{"compound": "chalcopyrite CuGaSe2", "space_group": "I-42d", "experiment": "volume 21.76 Å³/atom (293 K, diffraction)", "method": "DFT (r2SCAN)", "average volume per atom [A^3/atom]": 21.8}
{"compound": "Li2SiO3", "space_group": "Cmc21", "experiment": "volume 9.83 Å³/atom (298 K, diffraction)", "method": "revPBE", "average volume per atom [A^3/atom]": 10.5}
{"compound": "Tl2BiP2S7", "space_group": "C2/c, #15", "experiment": "volume 25.30 Å³/atom (175 K, diffraction)", "method": "vdW-DF-cx", "average volume per atom [A^3/atom]": 24.9}
{"compound": "Cs2AgVS4", "space_group": "Fddd, #70", "experiment": "volume 30.87 Å³/atom (diffraction)", "method": "HSEsol", "average volume per atom [A^3/atom]": 30.3}
{"compound": "rutile ZnF2", "space_group": "P42/mnm", "experiment": "volume 11.56 Å³/atom (293 K, diffraction)", "method": "HSE06+D3", "average volume per atom [A^3/atom]": 11.6}
{"compound": "Fe2Ge3", "space_group": "P-4c2, #116", "method": "r²SCANh", "average volume per atom [A^3/atom]": 14.4}
{"compound": "palmierite-type barium orthovanadate", "experiment": "volume 15.70 Å³/atom (diffraction)", "method": "rVV10", "average volume per atom [A^3/atom]": 16.1}
{"compound": "TaCl5 (tantalum pentachloride)", "space_group": "C2/m, #12", "experiment": "volume 26.38 Å³/atom (193 K, diffraction)", "method": "DFT (r2SCAN)", "average volume per atom [A^3/atom]": 28.9}
{"compound": "Cu12Sb4S13", "space_group": "I-43m, #217", "experiment": "volume 19.00 Å³/atom (295 K, diffraction)", "method": "r²SCAN+rVV10", "average volume per atom [A^3/atom]": 18.6}
{"compound": "BaLa2ZnO5", "space_group": "I4/mcm, #140", "experiment": "volume 15.37 Å³/atom (diffraction)", "method": "DFT (LDA)", "average volume per atom [A^3/atom]": 14.5}
{"compound": "TlTaS3", "space_group": "Pnma", "experiment": "volume 22.97 Å³/atom (diffraction)", "method": "HSEsol", "average volume per atom [A^3/atom]": 22.7}
{"compound": "hcp scandium", "experiment": "volume 24.97 Å³/atom (diffraction)", "method": "BLYP", "average volume per atom [A^3/atom]": 25.0}
{"compound": "NaSb", "space_group": "P21/c, #14", "experiment": "volume 29.80 Å³/atom (diffraction)", "method": "revPBE", "average volume per atom [A^3/atom]": 31.9}
{"compound": "ZrSiS (zirconium silicon sulfide)", "space_group": "P4/nmm, #129", "experiment": "volume 16.86 Å³/atom (diffraction)", "method": "PBE+D3", "average volume per atom [A^3/atom]": 16.6}
{"compound": "zinc-blende gallium nitride", "space_group": "F-43m, #216", "experiment": "GaN (P63mc): volume 11.52 Å³/atom (diffraction)", "method": "OFR2", "average volume per atom [A^3/atom]": 11.5}
{"compound": "Ba2GaSe4", "space_group": "P21/c, #14", "method": "RPBE", "average volume per atom [A^3/atom]": 33.5}
{"compound": "Co2FeGa", "space_group": "Fm-3m, #225", "experiment": "volume 11.80 Å³/atom (diffraction)", "method": "rev-vdW-DF2", "average volume per atom [A^3/atom]": 11.5}
{"compound": "Ga4SnS7", "space_group": "Pc, #7", "experiment": "volume 22.91 Å³/atom (293 K, diffraction)", "method": "PBE+D3", "remark": "D3 may have made this false", "average volume per atom [A^3/atom]": 23.0}
{"compound": "Ru2VGe", "space_group": "Fm-3m", "method": "AM05", "average volume per atom [A^3/atom]": 13.1}
{"compound": "YGa2", "space_group": "P6/mmm, #191", "experiment": "volume 21.05 Å³/atom (diffraction)", "method": "PBE0", "average volume per atom [A^3/atom]": 20.9}
{"compound": "Na3AlF6 (sodium aluminum fluoride)", "space_group": "P21/c, #14", "experiment": "volume 11.72 Å³/atom (diffraction)", "method": "PET-MAD (a learned potential that was trained on r²SCAN), at its own relaxed structure and not DFT's", "average volume per atom [A^3/atom]": 11.5}
{"compound": "beta-Ti3Au", "space_group": "Pm-3n", "experiment": "volume 16.54 Å³/atom (diffraction)", "method": "DFT-PBE", "average volume per atom [A^3/atom]": 16.7}
{"compound": "hexagonal cerium sesquioxide", "experiment": "Ce2O3 (P321): volume 15.80 Å³/atom (diffraction)", "method": "BEEF-vdW", "average volume per atom [A^3/atom]": 16.2}
{"compound": "YbCd6", "space_group": "I23, #197", "experiment": "volume 22.76 Å³/atom (diffraction)", "method": "revPBE", "average volume per atom [A^3/atom]": 24.5}
{"compound": "Mg3Cd", "space_group": "P63/mmc", "method": "DFT (r2SCAN)", "average volume per atom [A^3/atom]": 21.4}
{"compound": "CdCl2-type nickel(II) chloride", "space_group": "R-3m, #166", "experiment": "volume 20.31 Å³/atom (diffraction)", "method": "DFT-PBE", "average volume per atom [A^3/atom]": 23.6}
{"compound": "LuCoC2", "space_group": "Amm2, #38", "method": "revPBE+D3", "average volume per atom [A^3/atom]": 11.1}
{"compound": "orthorhombic platinum silicide", "experiment": "volume 14.79 Å³/atom (diffraction)", "method": "PET-OMATPES (a learned potential that was trained on r²SCAN), at its own relaxed structure and not DFT's", "average volume per atom [A^3/atom]": 15.1}
{"compound": "Li3NiCoMnO6", "space_group": "C2, #5", "method": "PBE0", "average volume per atom [A^3/atom]": 8.3}
{"compound": "CrBr3", "space_group": "R-3", "experiment": "volume 25.74 Å³/atom (diffraction)", "method": "DFT-PBEsol", "average volume per atom [A^3/atom]": 27.1}
{"compound": "tetragonal tungsten monoboride", "experiment": "volume 10.27 Å³/atom (diffraction)", "method": "r²SCAN+rVV10", "average volume per atom [A^3/atom]": 10.3}
{"compound": "TmPt2", "space_group": "Fd-3m, #227", "experiment": "volume 17.97 Å³/atom (diffraction)", "method": "rVV10", "average volume per atom [A^3/atom]": 19.2}